Compound; Symmetry; Case; Theory; Remark; Calculated min. direct gap [eV]; experimental value
TiSiO4 (titanium orthosilicate); #65; in the SnSiO4 lattice; GW (G₀W₀@PBE); -; 2.637; -
ZnB2I8; #164; -; HSE06@PBE; -; 1.117; -
Ta2O5 (tantalum pentoxide); #65; relaxed from Cmmm; GW (G₀W₀@PBE); -; 4.097; Ta2O5 (Amm2): band gap 4.0 eV (powder, diffuse reflectance)
Au2O3; Fdd2; -; PBE0@PBE; -; 3.314; -
Mg4SnSiO8; #156; -; HSE; -; 4.734; -
SnSSe; -; freestanding sheet; LDA; -; 0.818; -
Al3PAs2; #44; in the Ga3PAs2 lattice; WC; -; 1.451; -
PbS2; I4/mcm; +1% biaxial strain in the (100) plane; GGA-PBE; doubtful: the gap is so narrow that the bands may be crossed or inverted; 0.712; -
Li8ZrO6; #148; -; PBE0@PBE; -; 7.968; -
Pb2Hg2S3Se; R3m; -; r2SCAN+rVV10; -; 1.036; -
Sc2InAlO6; #187; in the Sc2YAlO6 lattice; vdW-DF-cx; -; 2.508; -
InGaN2; #8; -1.5% axial strain in the [001] direction; HSE06@PBE; -; 1.536; In0.5Ga0.5N (alloy, wurtzite, P63mc): band gap 1.75 eV (film, 295 K, optical absorption)
InGa3P4; Cm; +3.6% biaxial strain in the (100) plane, other dimensions held; GGA-PBEsol; -; 0.655; -
Ag3Cl2Br; #187; in the Na3Cl2Br lattice; HSE; -; 2.075; -
α-germanium selenide; #62; (100) plane strained biaxially by -1.6%; GW (G₀W₀@PBE); -; 0.914; unstrained GeSe (Pnma): smallest direct gap 1.15 eV (single crystal, room-temperature absorption)
MoS2 (molybdenum disulfide); -; freestanding sheet, in-plane ε_xx = ε_yy = +1.2%; RPBE; -; 1.497; -
Pb3In2O5F2; #139; -; HSE03; -; 2.991; -
SrPbTi2O6; #99; at 7.5 gigapascals; r²SCAN; -; 2.241; -
CuInSe2 (copper indium diselenide); -; freestanding sheet; HSEsol; -; 2.053; -
W3MoS6Se2; #156; +3% axial strain in the [11-20] direction; PBE0; -; 2.199; -
InAl2N3; #36; +0.75% axial strain in the [001] direction; r²SCAN; -; 1.943; -
K3TaNb2O9; #123; [001]–[110] shear strain: +3.38%; r²SCAN; -; 2.450; -
Ba2ZrTiO6; #123; -; WC; -; 2.216; -
rock salt cesium chloride; #225; at 4 gigapascals; GW (G₀W₀@PBE); -; 7.604; CsCl (Pm-3m) at ambient pressure: band gap 8.3 eV